PdSe (space group P6_3/mmc), (11-20) face, 7.6 Å film by r2SCAN -> average nearest-neighbor distance 2.540 Å, extent of the slab's atomic coordinates along the surface normal 5.776 Å, shortest interatomic distance d_min 2.508 Å
face-centered cubic Pt by revPBE -> mean atomic volume 15.8 A^3/atom [measured: volume = 15.09 Å³/atom (diffraction)]
chalcopyrite-type ZnSiP2, neutral vacant zinc site, 32-atom cell by PBE -> average nearest-neighbor outward relaxation at the defect site -0.087 Å, largest host-atom relaxation distance 0.101 Å
Sn2NaAs2 (space group R-3m) by LDA -> near-Fermi-level density of states (DOS, window half-width ≈ 0.4 eV) 0.290 states/eV per atom
GaIn2PAs2 (space group P1), neutral indium-on-gallium antisite (next to 3 As and 1 P), 24-atom cell, from the pure elements by PBEsol+D3 (remark: doubtful: it includes the strain energy of another functional's geometry) -> E_form 0.01 eV
Zn3V (space group Pm-3m), chromium dopant on a vanadium site, 1 in 8 by PBEsol (remark: doubtful) -> largest local magnetic moment (spin contribution) 0.975 μ_B
TaYSe6 (space group Pm) by r2SCAN -> near-Fermi-level density of states (DOS, window half-width ≈ 0.2 eV) 0.212 states/eV per atom
Ge15Si (space group Pm) by PBEsol -> unit cell dimension a 6.919 Å, b 4.009 Å, c-axis lattice parameter 13.12 Å